First-principles data

## Ca3MgGe2 in Pn-3m, no. 224
GGA-PBEsol results
density: 2.849 g/cm^3
average nearest-neighbor distance ⟨dNN⟩: 3.016 Å
lattice parameter a: 6.964 Å
mean separation ⟨d⟩ between magnesium and its 4 closest neighbors: 3.016 Å
mean separation ⟨d⟩ between calcium and its 4 closest neighbors: 3.016 Å

## WNb3 in P4/mmm, no. 123
GGA-PBEsol results
density: 11.32 g/cm^3
average nearest-neighbor distance ⟨dNN⟩: 2.792 Å
lattice parameter a: 3.232 Å
c: 6.492 Å
avg. NN distance at the Nb site (8 neighbors): 2.811 Å

## rock-salt BaSe in Fm-3m, no. 225, -1% isotropic strain within the (001) plane
GGA-PBEsol results
density: 5.182 g/cm^3
average nearest-neighbor distance ⟨dNN⟩: 3.246 Å
shortest Se–X distance (X in the first shell): 3.246 Å
longest Se bond length in the first coordination shell: 3.289 Å
strain component in the direction normal to (001): 0.295 %
experimental value: unstrained BaSe (B1, Fm-3m): density = 5.02 g/cm³

## Sc3BSn in Pm-3m, no. 221
GGA-PBEsol results
density: 4.497 g/cm^3
average nearest-neighbor distance ⟨dNN⟩: 2.493 Å
lattice parameter a: 4.604 Å
avg. NN distance at the Sn site (12 neighbors): 3.256 Å
experimental value: a = 4.571 Å (diffraction)

## MgZnSn in F-43m, no. 216
GGA-PBEsol results
density: 5.383 g/cm^3
average nearest-neighbor distance ⟨dNN⟩: 2.753 Å
lattice parameter a: 6.359 Å
avg. NN distance at the Zn site (8 neighbors): 2.753 Å

## Ta2Be in I4/mcm, no. 140
GGA-PBEsol results
density: 14.19 g/cm^3
average nearest-neighbor distance ⟨dNN⟩: 2.509 Å
lattice parameter a: 5.991 Å
c: 4.837 Å
avg. NN distance at the Be site (10 neighbors): 2.527 Å
experimental value: a = 6.01, c = 4.89 Å (C16)

## A15 V3Ir
GGA-PBEsol results
density: 10.83 g/cm^3
average nearest-neighbor distance ⟨dNN⟩: 2.435 Å
lattice parameter a: 4.730 Å
avg. NN distance at the V site (14 neighbors): 2.749 Å
experimental value: a = 4.788 Å (experimental value quoted from ICSD 104591)

## B4 MgSe
GGA-PBEsol results
density: 3.278 g/cm^3
average nearest-neighbor distance ⟨dNN⟩: 2.569 Å
lattice parameter a: 4.221 Å
c: 6.783 Å
avg. NN distance at the Se site (4 neighbors): 2.571 Å
experimental value: a = 4.145, c = 6.723 Å (hexagonal); MgSe (phase not stated): density = 4.21 g/cm³

## HgZn2SSe2 in I-4m2, no. 119
GGA-PBEsol results
density: 6.198 g/cm^3
average nearest-neighbor distance ⟨dNN⟩: 2.433 Å
lattice parameter a: 4.014 Å
c: 17.34 Å
avg. NN distance at the Hg site (4 neighbors): 2.632 Å

## K2WCl6 in Fm-3m, no. 225
r²SCAN results
density: 3.377 g/cm^3
average nearest-neighbor distance ⟨dNN⟩: 2.610 Å
lattice parameter a: 9.774 Å
avg. NN distance at the K site (12 neighbors): 3.456 Å
experimental value: a = 9.88 Å (K2PtCl6 type)

## Ti2InC MAX phase
GGA-PBEsol results
density: 6.298 g/cm^3
average nearest-neighbor distance ⟨dNN⟩: 2.330 Å
lattice parameter a: 3.108 Å
c: 14.03 Å
avg. NN distance at the In site (12 neighbors): 3.054 Å
experimental value: density = 6.19 g/cm³ (X-ray diffraction), a = 3.133, c = 14.1 Å (211 MAX phase, hexagonal, powder, 300 K, synchrotron XRD)

## hcp Na
GGA-PBEsol results
density: 1.049 g/cm^3
average nearest-neighbor distance ⟨dNN⟩: 3.685 Å
lattice parameter a: 3.685 Å
c: 6.192 Å
smallest separation between any sodium atom and another atom: 3.685 Å
experimental value: density = 1.009 g/cm³ (hcp, 5 K, X-ray), a = 3.77, c = 6.15 Å (hcp)

## C in Fd-3m, no. 227
rev-vdW-DF2 results
density: 3.500 g/cm^3
average nearest-neighbor distance ⟨dNN⟩: 1.547 Å
lattice parameter a: 3.572 Å
smallest separation between any carbon atom and another atom: 1.547 Å
experimental value: density = 3.515 g/cm³ (diamond, 293 K), a = 3.57 Å (cubic, 298 K)

## TaV in Pm-3m
GGA-PBEsol results
density: 12.53 g/cm^3
average nearest-neighbor distance ⟨dNN⟩: 2.712 Å
mean separation ⟨d⟩ between vanadium and its 8 closest neighbors: 2.712 Å
mean separation ⟨d⟩ between tantalum and its 8 closest neighbors: 2.712 Å

## In4SbN3 in P-43m, no. 215
GGA-PBEsol results
density: 6.665 g/cm^3
average nearest-neighbor distance ⟨dNN⟩: 2.293 Å
lattice parameter a: 5.374 Å
mean separation ⟨d⟩ between antimony and its 4 closest neighbors: 2.630 Å
mean separation ⟨d⟩ between nitrogen and its 4 closest neighbors: 2.244 Å

## RuOs3Al8 in Immm, no. 71
GGA-PBEsol results
density: 8.928 g/cm^3
average nearest-neighbor distance ⟨dNN⟩: 2.595 Å
lattice parameter a: 4.453 Å
b-axis lattice constant: 8.327 Å
c: 8.905 Å
mean separation ⟨d⟩ between osmium and its 14 closest neighbors: 2.788 Å

## Li2F in P-3m1, no. 164
GGA-PBEsol results
density: 1.533 g/cm^3
average nearest-neighbor distance ⟨dNN⟩: 2.020 Å
lattice parameter a: 2.859 Å
c: 5.029 Å
avg. NN distance at the Li site (3 neighbors): 2.020 Å

## LuAsO3 in R-3c
r²SCAN results
density: 7.150 g/cm^3
average nearest-neighbor distance ⟨dNN⟩: 2.003 Å
lattice parameter a: 5.640 Å
c: 15.07 Å
avg. NN distance at the As site (3 neighbors): 1.946 Å

## CoSbS in P213
GGA-PBEsol results
density: 7.416 g/cm^3
average nearest-neighbor distance ⟨dNN⟩: 2.355 Å
lattice parameter a: 5.755 Å
avg. NN distance at the Co site (6 neighbors): 2.389 Å
experimental value: density = 7.08 g/cm³ (ullmannite type, 298 K, high-pressure modification, X-ray density), a = 5.844 Å (ullmannite type, high-pressure modification, 298 K)

## ZnHg3Te4 in P-43m
GGA-PBEsol results
density: 7.421 g/cm^3
average nearest-neighbor distance ⟨dNN⟩: 2.715 Å
lattice parameter a: 6.411 Å
mean separation ⟨d⟩ between zinc and its 4 closest neighbors: 2.653 Å
mean separation ⟨d⟩ between mercury and its 4 closest neighbors: 2.819 Å

## antifluorite Li2O, -3% isotropic strain within the (001) plane
GGA-PBEsol results
density: 2.186 g/cm^3
average nearest-neighbor distance ⟨dNN⟩: 1.947 Å
shortest Li–X distance (X in the first shell): 1.947 Å
longest Li bond length in the first coordination shell: 1.947 Å
strain component in the direction normal to (001): 0.650 %
experimental value: unstrained Li2O (CaF2 type, Fm-3m): density = 2.013 g/cm³

## alpha-Al
GGA-PBEsol results
density: 2.770 g/cm^3
average nearest-neighbor distance ⟨dNN⟩: 2.839 Å
lattice parameter a: 4.014 Å
avg. NN distance at the Al site (12 neighbors): 2.839 Å
experimental value: density = 2.7 g/cm³ (fcc), a = 4.05 Å (99.5% purity)

## VTa2C3 in P-3m1, no. 164
r²SCAN results
density: 11.87 g/cm^3
average nearest-neighbor distance ⟨dNN⟩: 2.173 Å
lattice parameter a: 3.107 Å
c: 7.514 Å
avg. NN distance at the V site (6 neighbors): 2.140 Å

## PdAuSiSb in P3m1, no. 156
GGA-PBEsol results
density: 9.822 g/cm^3
average nearest-neighbor distance ⟨dNN⟩: 2.612 Å
lattice parameter a: 3.969 Å
c: 5.616 Å
avg. NN distance at the Si site (6 neighbors): 2.646 Å